{"compound": "cubic perovskite NbKO3", "method": "revPBE", "G_iso [GPa]": 110, "orientation-averaged Young's modulus [GPa]": 270, "isotropic transverse contraction ratio": 0.228, "elastic stiffness c11 [GPa]": 357, "elastic stiffness c12 [GPa]": 70.1, "elastic stiffness c13 [GPa]": 70.1, "experiment": "C11 = 255 GPa (cubic, high-temperature cubic phase), C12 = 80 GPa (cubic perovskite)"}
{"compound": "rock-salt TaN", "method": "PET-MAD (a learned potential that was trained on r²SCAN), at its own relaxed structure and not DFT's", "enthalpy of formation [eV/atom]": -0.95, "experiment": "TaN (phase not stated): formation enthalpy = -58.2 kcal/mol (298 K)"}
{"compound": "GaNdO3", "space_group": "Pnma, #62", "method": "r²SCAN+rVV10", "longitudinal wave velocity vl [km/s]": 6.44, "transverse sound velocity [km/s]": 3.48, "Debye temperature TD [K]": 511, "experiment": "Debye temperature = 514.2 K (77 K, from elastic constants, ultrasonic elastic constants)"}
{"compound": "W2Na2O7", "space_group": "Cmce, #64", "method": "B3LYP", "calculated minimum direct band gap [eV]": 5.74}
{"compound": "FeTe2O5Br", "space_group": "P2_1/c, #14", "method": "revPBE", "remark": "it relaxed far from the starting structure", "enthalpy of formation [eV/atom]": -0.86}
{"compound": "cubic SnCs2Br6", "method": "rev-vdW-DF2", "unit-cell parameter a [Å]": 10.820, "experiment": "a = 10.826 Å (cubic vacancy-ordered perovskite, powder XRD)"}
{"compound": "B11 AgTi", "method": "MS2", "enthalpy of formation [eV/atom]": -0.08, "experiment": "formation enthalpy = -3.199 kJ/mol (powder, direct synthesis calorimetry)"}
{"compound": "B1 KI", "system": "structure relaxed with r2SCAN+rVV10", "method": "r²SCAN+rVV10 with independent particles and r²SCAN+rVV10's gap, at 589 nm", "refractive index (RI)": 1.80, "birefringence magnitude": 0.000, "experiment": "refractive index = 1.6666 (B1, at 589 nm)"}
{"compound": "C15 V2Ta", "method": "SCAN", "G_iso [GPa]": 28.3, "orientation-averaged Young's modulus [GPa]": 81.2, "isotropic transverse contraction ratio": 0.436, "elastic stiffness c11 [GPa]": 256, "elastic stiffness c12 [GPa]": 191, "elastic stiffness c13 [GPa]": 191, "experiment": "shear modulus = 47.8 GPa (10 K, resonant ultrasound spectroscopy), Poisson's ratio = 0.375 (300 K, resonant ultrasound spectroscopy); V2Ta (alloy, Im-3m): Young's modulus = 143.8 GPa (295 K, resonant ultrasound spectroscopy)"}
{"compound": "CuLaOTe", "space_group": "P4/nmm, #129", "method": "optB86b-vdW", "unit-cell parameter a [Å]": 4.167, "unit cell dimension c [Å]": 9.255, "experiment": "a = 4.181, c = 9.344 Å"}
{"compound": "MnNa2Ge2Se6", "space_group": "I4/mcm, #140", "method": "SCAN", "spin moment per Mn atom [μB]": 4.30}
{"compound": "tetragonal BiOBr", "method": "r²SCAN+rVV10", "remark": "the highest of several in any direction", "LO phonon frequency at Γ [1/cm]": 527}
{"compound": "Nb2Bi2SrO9", "space_group": "Cmc2_1, #36", "method": "DFT (PBE)", "enthalpy of formation [eV/atom]": -2.29}
{"compound": "AlB2-type TaB2", "space_group": "P6/mmm, #191", "method": "optB88-vdW", "V/N [A^3/atom]": 9.3, "experiment": "volume = 8.98 Å³/atom (diffraction)"}
{"compound": "gray As", "space_group": "R-3m", "method": "SCAN", "bulk modulus [GPa]": 38, "experiment": "bulk modulus = 41.2 GPa (single crystal, single-crystal X-ray diffraction in helium at room temperature)"}
{"compound": "Pb2O3", "space_group": "P21/c", "method": "HSE06 hybrid DFT", "unit-cell parameter a [Å]": 7.611, "lattice parameter b [Å]": 5.651, "unit cell dimension c [Å]": 7.881, "unit cell parameter beta [deg]": 112.93}
{"compound": "KSi2P3", "space_group": "C2/c, #15", "system": "geometry optimized with r2SCAN", "method": "DD-r²SCANH", "calculated minimum direct band gap [eV]": 2.03}
{"compound": "ZnSO4·7H2O", "space_group": "P212121", "method": "RPBE", "elastic stiffness c33 [GPa]": 17.6, "elastic stiffness c44 [GPa]": 7.6, "elastic stiffness c66 [GPa]": 13.4}
{"compound": "Co3YB2", "space_group": "P6/mmm, #191", "method": "r²SCAN+rVV10", "cohesive energy E_coh [eV/atom]": 5.74}
{"compound": "α-Mn2O3", "space_group": "Pbca, #61", "method": "DFT (PBEsol)", "spin moment per Mn atom [μB]": 3.13, "experiment": "ordered moment = 4.2 μB (for Mn, 2 K, neutron powder diffraction)"}
{"compound": "CaCu5-type Ni5La", "space_group": "P6/mmm, #191", "method": "revPBE", "enthalpy of formation [eV/atom]": -0.28, "experiment": "formation enthalpy = -159 kJ/mol, or -0.275 eV/atom (298 K, aluminium solution calorimetry)"}
{"compound": "orthorhombic Fe2CuS3", "method": "DFT-LDA", "remark": "it relaxed far from the starting structure", "enthalpy of formation [eV/atom]": -0.44}
{"compound": "B2 GaNi", "space_group": "Pm-3m, #221", "method": "B3LYP", "V/N [A^3/atom]": 12.5, "experiment": "volume = 12.09 Å³/atom (diffraction)"}
{"compound": "MgFe2O4", "space_group": "Imma", "method": "PBE+U", "maximum phonon frequency at Γ with the non-analytical term correction [1/cm]": 667}